Within SevenNet-0 (machine-learned potential), Ti₂VCN₂ (space group No. 139) is found to have a volume of 9.4 Å³/atom.

As measured, CaAuGa (Pnma) has a volume of 21.31 Å³/atom (diffraction). CaAuGa (space group No. 44) was studied in PET-OMat-S (machine-learned potential), where its volume equals 22.0 Å³/atom.

ordered Mg₁.₅Zn₀.₅BiSbN₄ (space group No. 1) was studied in r2SCAN, where its volume equals 15.0 Å³/atom.

Within MACE-MPA-0 (machine-learned potential), CoCu₂Al₄ (space group No. 8) is found to have a volume of 13.5 Å³/atom.

Co3PdNi2 (space group P3m1) was studied in r2SCAN, where its volume equals 11.5 Å³/atom.

LaScAl₂ (space group No. 123) was studied in PET-OMat-S (machine-learned potential), where its volume equals 23.2 Å³/atom.

Fe2Pt3 (space group Fdd2) was studied in EAM (force field) (remark: doubtful), where its volume equals 13.0 Å³/atom.

Mo₂Co₃NiSi₆ (space group No. 6) was studied in MACE-MPA-0 (machine-learned potential), where its volume equals 13.8 Å³/atom.

TaW₆ (space group No. 148) was studied in PET-OMat-S (machine-learned potential), where its volume equals 16.4 Å³/atom.

Within MEAM (force field), Mn₄FeNi₅ (space group No. 10) is found to have a volume of 11.7 Å³/atom.

Na₂LaSbTe₂S₂ (space group No. 10) was studied in PET-OMAD-S (machine-learned potential), where its volume equals 28.6 Å³/atom.

Within PBEsol, Mg₃RuPd₂In₂Ge (space group No. 38) is found to have a volume of 17.4 Å³/atom.

Within PBEsol, Hf₂TiGe₂ (space group No. 12) is found to have a volume of 17.8 Å³/atom.

LaNb₂Al₄ (space group No. 139) was studied in r2SCAN, where its volume equals 19.4 Å³/atom.

Zn₂Si₂Bi₃Sb (space group No. 1) was studied in SG4, where its volume equals 29.2 Å³/atom.

Within rev-vdW-DF2, CaC₁₂ (space group No. 191) is found to have a volume of 9.4 Å³/atom.

Cs3K2NaAs2 (space group C2/m) was studied in r2SCAN, where its volume equals 47.0 Å³/atom.

Within r2SCANh, Cd4O2SeS (space group I-4) is found to have a volume of 21.0 Å³/atom.

Ni6Cu5Al (space group Immm) was studied in PBEsol, where its volume equals 10.9 Å³/atom.

BaGaGeH (space group No. 156) was studied in HSE06, where its volume equals 21.3 Å³/atom.

Within HSE06, Fe₂CoSn₃ (space group No. 65) (remark: doubtful) is found to have a volume of 19.1 Å³/atom.

Mo₄W₂Si₃ (space group No. 5) was studied in PBEsol, where its volume equals 17.4 Å³/atom.

Within PBEsol, RuIr₃ (space group No. 221) is found to have a volume of 13.9 Å³/atom.

Ag₄CuZn₅ (space group No. 123) was studied in PET-MAD-S 1.6 (machine-learned potential), where its volume equals 14.9 Å³/atom.

BaTiN2 (space group P4/nmm) was studied in r2SCAN, where its volume equals 16.0 Å³/atom.

Ta₃Ni₂ (space group No. 139) was studied in SevenNet-0 (machine-learned potential), where its volume equals 15.3 Å³/atom.

Within r2SCAN, CaSrZnBi2 (space group Cmc21) is found to have a volume of 32.4 Å³/atom.

Within LDA, BaCaSb (space group No. 129) is found to have a volume of 34.2 Å³/atom.

Y₂Pt₆Si (space group No. 166) was studied in r2SCAN, where its volume equals 17.6 Å³/atom.

Within r2SCAN, Au₂MgSiS₃Se (space group No. 8) is found to have a volume of 22.4 Å³/atom.

Cs2YbBr3Cl (space group Immm) was studied in PBEsol, where its volume equals 37.4 Å³/atom.

Within r2SCAN, In₂AlP₂As (space group No. 1) is found to have a volume of 24.6 Å³/atom.